{"compound": "antifluorite dimagnesium germanide", "system": "-1% (111) biaxial strain", "method": "HSE06 hybrid DFT", "calculated energy gap [eV]": 0.5, "measured": "unstrained Mg2Ge (antifluorite, Fm-3m): band gap 0.54 eV (298 K, indirect)"}
{"compound": "MgNb2S4", "space_group": "Pnnm", "method": "SCAN", "calculated Eg (direct) [eV]": 1.109}
{"compound": "Ag2HgBr2I2", "space_group": "P1", "method": "DFT (PBEsol)", "lowest ω_opt(Γ) (< 0 if imaginary) [cm⁻¹]": 25.26}
{"compound": "sinoite (disilicon dinitride oxide)", "system": "+1.2% shear deformation between [100] and [010]", "method": "TASK", "harmonic average of the effective mass of holes over crystal directions [m_0]": 2.113}
{"compound": "PdIn", "space_group": "C2/m", "method": "MS2", "remark": "doubtful: it includes the strain energy of another functional's geometry", "ΔE relative to the CsCl-type structure [meV per atom]": 25.45}
{"compound": "La2ScO2", "space_group": "I4/mmm", "method": "MACE-MPA-0 (machine-learned potential)", "remark": "doubtful: it relaxed to a cell whose proportions differ from the given one's by over 8%; without LO-TO splitting", "highest-frequency Γ mode without LO–TO splitting [cm⁻¹]": 371}
{"compound": "GaAl5P4Sb2", "space_group": "Cm", "method": "PET-OMAD-S+D3(BJ) (machine-learned potential)", "VRH shear modulus G [GPa]": 34.02, "modulus of elasticity (Hill average) [GPa]": 88.33, "Poisson's ratio (Voigt–Reuss–Hill average)": 0.298, "Vickers hardness (empirical model) [GPa]": 5.137, "vL (polycrystal) [km s⁻¹]": 5.767, "speed of sound (shear waves, polycrystal) [km s⁻¹]": 3.093}
{"compound": "CaLiSeF", "space_group": "P4/nmm", "method": "DFT (PBEsol)", "volume per atom [A^3/atom]": 17}
{"compound": "Sn2PtS3Se3", "space_group": "P3m1", "system": "-0.5% uniaxial strain along [1-100]", "method": "rev-vdW-DF2", "E_strained − E_unstrained [meV per atom]": 0.195, "uniaxial stress σ (positive in tension) [GPa]": -0.531}
{"compound": "Ta4Co7Ag", "space_group": "R-3m", "system": "uniaxially strained by -3% along [1-100], zero transverse strain", "method": "HSEsol", "average DOS within approximately ±0.4 eV of the Fermi level [states/eV per atom]": 0.546, "spin polarisation of the electronic states near the Fermi level [%]": 14.19, "maximum site-projected spin moment [μB]": 2.083}
{"compound": "PrNi5", "space_group": "P6/mmm", "system": "+1.6% (0001) biaxial strain", "method": "PBEsol+SOC", "maximum absolute local orbital moment [μB]": 1.220}
{"compound": "cotunnite hafnium dioxide", "space_group": "Pnma", "method": "r2SCAN meta-GGA", "volume per atom [A^3/atom]": 10, "measured": "HfO2 (P21/c): volume 11.53 Å³/atom (diffraction)"}
{"compound": "LaNbP2", "space_group": "R-3m", "method": "DFT (PBEsol)", "ΔEf [eV per atom]": -1.1}
{"compound": "Au3Cu", "space_group": "Pm-3m", "method": "MACE-MPA-0 (machine-learned potential)", "volume per atom [A^3/atom]": 17, "measured": "volume 15.58 Å³/atom (diffraction)"}
{"compound": "C6H7N3O3", "space_group": "P21/c", "system": "+1.6% biaxial strain in the (001) plane, other dimensions held", "method": "HSE06+D3(BJ)", "calculated Eg (direct) [eV]": 4.202}
{"compound": "FePt4Co4", "space_group": "I4/mmm", "method": "PET-OMat-S (machine-learned potential)", "stiffness matrix element C44 [GPa]": 126.6, "Poisson's ratio (Voigt–Reuss–Hill average)": 0.216, "vL (polycrystal) [km s⁻¹]": 4.009, "speed of sound (shear waves, polycrystal) [km s⁻¹]": 2.414, "θD from elastic constants [K]": 336.2}